compound  space group  case  method  remark  volume [Å³ per atom]  experiment
tetragonal BaO2  I4/mmm  +1.5% uniaxial strain along [001]  MACE-MPA-0 (machine-learned potential)  -  18  unstrained BaO2 (I4/mmm): volume = 16.33 Å³/atom (diffraction)
SnPbGe2  Pmc21  -0.8% biaxial strain in the (001) plane  GGA-PBEsol  -  30  -
CaHfPt2Sn  I-4m2  -  PET-OMat-S (machine-learned potential)  -  22  -
GaNiV  I4mm  -  r2SCAN meta-GGA  -  12  -
MoSSe  Cm  ε_biax = +2.25% in the (100) plane  GFN1-xTB (tight binding)  doubtful: it relaxed to a cell whose proportions differ from the given one's by over 8%  20  -
Pd3S  Cmcm  -  HSE06 hybrid DFT  -  16  -
AuK  Fm-3m  -  vdW-DF-cx  -  36  -
In4AlAs3Sb2  Imm2  -  HISS  -  29  -